- HfPtS4 (space group No. 10), under biaxial strain of +1.5% in the (100) plane, other dimensions fixed: MS2 mean electron mass 0.46 electron masses
- CuPt-ordered In0.5Ga0.5P: PET-OMAD-S (machine-learned potential) volume 23 Å³ per atom
- antimony(III) sulfide, two-dimensional structure, both in-plane lattice constants changed by +1.6%: DFT-PBE computed smallest direct gap 1.374 eV
- cuprite (dicopper oxide): PET-OMAD-S+D3(BJ) (machine-learned potential) volume 12 Å³ per atom [experimental value: volume 12.96 Å³/atom (diffraction)]
- FeNi7 (space group No. 65), [001] axis strained uniaxially by +1.2%: DFT-PBEsol volume 11 Å³ per atom
- BaTaS3 (space group P63/mmc): DFT-r2SCAN bulk modulus 54 GPa
- CoZnO2 (space group No. 8), -3% biaxial strain parallel to (001): BLYP net moment 0.8 μB per atom
- lead zirconium oxide (space group No. 99): DFT-r2SCAN hole mass (harmonic mean over directions) 0.592 m_e
- delta-NbNi3: DFT-PBEsol energy of formation -0.3 eV per atom [experimental value: formation enthalpy -127.2 kJ/mol (powder, calorimetry)]
- Zn6S5Se (space group P3m1), +0.75% biaxial strain in the (0001) plane: Stillinger-Weber (force field) energy relative to the unstrained cell 0.804 meV/atom, mean in-plane stress, positive in tension 0.853 GPa
- Cs2Pb2Cl3Br3 (space group No. 115): optB88-vdW hole mass (harmonic mean over directions) 0.158 m_e
- olivine lithium ferrophosphate, +1% biaxial strain parallel to (001): DFT-PBEsol longest distance from Li to its first shell of neighbours 2.218 Å, strain normal to the (001) plane -0.627 %
- hafnium dioxide (space group No. 137), -1% biaxial strain parallel to (001): PET-OMat-S (machine-learned potential) (remark: without LO-TO splitting) top optical phonon 680 cm⁻¹ [experimental value: unstrained HfO2 (monoclinic, P21/c): highest zone-centre phonon 774 cm⁻¹ (highest Raman-active mode, Raman spectroscopy)]
- BiRuAl2Se6 (space group No. 146), under 5 GPa: CHGNet 0.3.0 (machine-learned potential) volume 21 Å³ per atom
- orthorhombic germanium(II) sulfide: DFT-HSE06 computed band gap 1.7 eV [experimental value: band gap 1.8 eV (orthorhombic)]
- Li2PbO2 (space group P212121): MACE-MPA-0 (machine-learned potential) lowest optical phonon at the zone centre (negative if imaginary) 36.62 cm⁻¹
- MnRh (space group Pm-3m): DFT-PBE density of states within about 0.2 eV of the Fermi level 0.725 states/eV per atom, mean Fermi velocity 4.418 10⁵ m/s, spin polarisation near the Fermi level 74.38 %, largest spin moment on one atom 3.341 μB [experimental value: MnRh (tetragonal CuAu (L1_0) type, P4/mmm): ordered moment 2.3 μB (for Mn, 77 K, neutron diffraction)]
- ScTlSe2 (space group R-3m), -2.4% uniaxial strain along [0001]: DFT-PBEsol lattice constant a 3.931 Å, lattice constant c 22.21 Å, density 6.824 g/cm³, mean distance to the nearest neighbour 2.825 Å, shortest distance from Tl to its first shell of neighbours 3.179 Å, longest distance from Tl to its first shell of neighbours 3.179 Å [experimental value: unstrained ScTlSe2 (R-3m): a = 3.937, c = 23.194 Å (powder)]
- ordered WS1.2Se0.8 (space group No. 8), -0.8% biaxial strain parallel to (001): DFT (LDA) hole mass (harmonic mean over directions) 0.749 m_e
- h-MgO (space group P63/mmc), at 4 GPa: GW (G0W0 from PBE) computed band gap 6.0 eV [experimental value: MgO (rocksalt, Fm-3m) at ambient pressure: band gap 7.77 eV (300 K)]
- purple plague (AuAl2) (space group No. 225): BLYP density of states within about 0.2 eV of the Fermi level 0.319 states/eV per atom, mean Fermi velocity 10.80 10⁵ m/s
- WMoRu5Ir (space group Amm2), +2.4% shear strain between [100] and [001]: DFT-r2SCAN density of states within about 0.2 eV of the Fermi level 0.806 states/eV per atom, energy relative to the unstrained cell 4.823 meV/atom, shear stress 4.503 GPa
- rock-salt tin monoarsenide: MACE-MPA-0 (machine-learned potential) energy of formation -0.1 eV per atom
- Y2ScInN4 (space group I-4m2): GW (G0W0 from PBEsol) computed band gap 1.7 eV